First-principles data

DFT (PBEsol) run on Al4PBiSb2 (No. 160) finished: volume = 27.5 A^3/atom
DFT (PBEsol) run on RbK2TlCl4 (No. 10) finished: volume = 31.8 A^3/atom
HSE06 hybrid DFT run on Ge3N2 (No. 166) finished: volume = 12.6 A^3/atom
r2SCAN meta-GGA run on Co2CuAl3 (No. 65) finished: DOS within ~0.2 eV of E_F = 0.557 states/eV per atom
DFT (PBEsol) run on Au3Ag4 (Immm) finished: lowest q = 0 optical phonon frequency ν_opt (minus sign if imaginary) = 37.33 cm^-1
BEEF-vdW run on MgCd4Se5 (No. 119) (remark: without LO-TO splitting) finished: maximum zone-center phonon frequency (no LO-TO splitting) = 290 cm^-1
TM run on Re3SnGe2 (No. 191), lattice parameters set to Mn3SnGe2 values finished: DOS within ~0.2 eV of E_F = 0.694 states/eV per atom
r2SCAN meta-GGA run on rhombohedral BaTiO3, (11-20) in-plane biaxial strain of -1.6% finished: volume = 12.7 A^3/atom [observed: unstrained BaTiO3 (R3m): volume = 12.83 Å³/atom (diffraction)]